First-principles data

Compound, Space group, Case, measured, Method, Result
MgGeN2, P3m1, +0.8% uniaxial strain along [0001], -, DFT (PBE), energy relative to the unstrained structure 0.498 meV per atom; longitudinal stress in uniaxial tension (+) or compression (−) 1.923 GPa
orthorhombic iron nickel boride Fe₃NiB₂, #42, -, -, WC, calculated bandgap 0.00 eV
pyrite-type RhSe₂, -, -, volume = 17.84 Å³/atom (diffraction), PET-OMAD-S (machine-learned potential), cell volume per atom 17.9 Å3/atom
wurtzite CdSe, -, -, bulk modulus = 53 GPa (wurtzite), DFT (PBE), bulk modulus B0 45 GPa
WMoSe4, -, sheet, -, RPBE, IP 5.12 eV
rhombohedral ordered Ge₀.₁₂₅Si₀.₈₇₅, #160, +1.6% biaxial strain in the (0001) plane, -, DFT (PBEsol), a 3.923 angstrom; lattice constant c 37.53 angstrom; density 2.682 g/cm3; mean NN distance 2.363 angstrom; shortest bond length from Si to its first coordination sphere 2.348 angstrom; longest center-to-vertex distance in the Si coordination polyhedron 2.403 angstrom
BiScO3, P4mm, -, -, DFT (PBE), calculated bandgap 1.31 eV
cubic ScN, -, -1.6% uniaxial strain along [110], -, DFT (PBEsol), electronic density of states near the Fermi level (within about 0.2 eV) 0.031 states/eV per atom; energy relative to the unstrained structure 3.914 meV per atom; longitudinal stress in uniaxial tension (+) or compression (−) -6.691 GPa